{"compound": "O6 Sn1 Sr1 Ti2", "space_group": "P4/mmm, tetragonal", "system": "pressure: 4.5 GPa", "method": "DFT (PBEsol)", "atomic volume [Å³ per atom]": 11.6}
{"compound": "PdAuSn8", "space_group": "C222", "system": "at 2 GPa", "method": "DFT (PBE)", "atomic volume [Å³ per atom]": 24.8}
{"compound": "Mg1 Se2 Zn1", "space_group": "P3m1, trigonal", "system": "ordered P3m1 structure with 12% unlike-atom pairs", "method": "DFT (PBEsol)", "atomic volume [Å³ per atom]": 24.8}
{"compound": "zinc metasilicate (ZnSiO3)", "space_group": "R32, rhombohedral", "system": "+2% biaxial strain parallel to (0001)", "measured": "unstrained ZnSiO3 (C2/c): volume 11.05 Å³/atom (diffraction)", "method": "rigid-ion Morse (force field)", "atomic volume [Å³ per atom]": 9.2}
{"compound": "antimony sesquioxide (Sb2O3)", "space_group": "Fdd2, orthorhombic", "measured": "Sb2O3 (Fd-3m): volume 17.10 Å³/atom (diffraction)", "method": "r2SCAN+D3(BJ)-ATM", "remark": "doubtful: it relaxed to a cell whose proportions differ from the given one's by over 8%", "atomic volume [Å³ per atom]": 21.0}
{"compound": "2H-WSe2", "space_group": "P63/mmc", "system": "-4.5% biaxial strain in the (0001) plane", "measured": "unstrained WSe2 (P63/mmc): volume 20.26 Å³/atom (diffraction)", "method": "MACE-MPA-0+D3(BJ) (machine-learned potential)", "atomic volume [Å³ per atom]": 19.2}
{"compound": "ZnF2", "space_group": "Fm-3m", "measured": "ZnF2 (P42/mnm): volume 11.56 Å³/atom (293 K, diffraction)", "method": "PET-OMAD-S (machine-learned potential)", "atomic volume [Å³ per atom]": 10.4}
{"compound": "Ag1 Br2 F3 Na4", "space_group": "Immm, orthorhombic", "system": "-1% uniaxial deformation along [010]", "method": "DFT (PBEsol)", "atomic volume [Å³ per atom]": 18.1}
{"compound": "magnesium monosulfide (MgS)", "space_group": "P63mc, hexagonal", "measured": "MgS (Fm-3m): volume 17.61 Å³/atom (diffraction)", "method": "TPSS", "atomic volume [Å³ per atom]": 23.0}
{"compound": "AlB2-type HfB2", "space_group": "P6/mmm", "system": "+0.8% uniaxial strain along [0001]", "measured": "unstrained HfB2 (P6/mmm): volume 9.90 Å³/atom (diffraction)", "method": "DFT (PBEsol)", "atomic volume [Å³ per atom]": 9.8}
{"compound": "Re1 Se4 W1", "space_group": "P-6m2, hexagonal", "method": "PBE+D3(BJ)", "atomic volume [Å³ per atom]": 19.5}
{"compound": "Na2NiAlF7", "space_group": "Imma", "method": "SevenNet-0 (machine-learned potential)", "atomic volume [Å³ per atom]": 12.2}
{"compound": "C1 N2 Nb1 Ti2", "space_group": "P3m1, trigonal", "method": "DFT (PBEsol)", "atomic volume [Å³ per atom]": 9.9}
{"compound": "Cl1 Mg2 P1", "space_group": "R3m, rhombohedral", "system": "-2.4% biaxial strain parallel to (0001)", "method": "DFT (PBE)", "atomic volume [Å³ per atom]": 25.4}
{"compound": "rhombohedral elemental antimony", "measured": "volume 30.14 Å³/atom (diffraction)", "method": "PBE+rVV10L", "atomic volume [Å³ per atom]": 31.0}
{"compound": "Ga1 In1 O3", "space_group": "R-3, rhombohedral", "measured": "Ga1 In1 O3 (P63/mmc): volume 11.42 Å³/atom (diffraction)", "method": "MACE-MPA-0 (machine-learned potential)", "atomic volume [Å³ per atom]": 11.5}
{"compound": "Ga2 Ge1 O7 Si1", "space_group": "Cm, monoclinic", "method": "DFT (PBEsol)", "atomic volume [Å³ per atom]": 10.8}
{"compound": "Ge2SbGaTe5", "space_group": "P3m1", "system": "-3% biaxial strain in the (0001) plane", "method": "DFT-LDA", "atomic volume [Å³ per atom]": 26.2}
{"compound": "Hf3 S8 W1", "space_group": "Imm2, orthorhombic", "method": "PBE+D3(BJ)", "atomic volume [Å³ per atom]": 20.1}
{"compound": "Cr1 N3 Nb1 V1", "space_group": "P-6, hexagonal", "method": "PET-OMat-S (machine-learned potential)", "atomic volume [Å³ per atom]": 10.1}
{"compound": "Al2 Ga1 In1 O6", "space_group": "Cm, monoclinic", "method": "MACE-MPA-0 (machine-learned potential)", "atomic volume [Å³ per atom]": 11.2}
{"compound": "Co1 Ni1 Pt2 Si4", "space_group": "Pm, monoclinic", "system": "-2% uniaxial deformation along [001]", "method": "MACE-MPA-0 (machine-learned potential)", "atomic volume [Å³ per atom]": 13.5}
{"compound": "Co1 Ni1", "space_group": "Fd-3m, cubic", "method": "MEAM (force field)", "atomic volume [Å³ per atom]": 11.0}
{"compound": "ZrTiSn2Te8", "space_group": "P2/m", "method": "vdW-DF-cx", "atomic volume [Å³ per atom]": 31.0}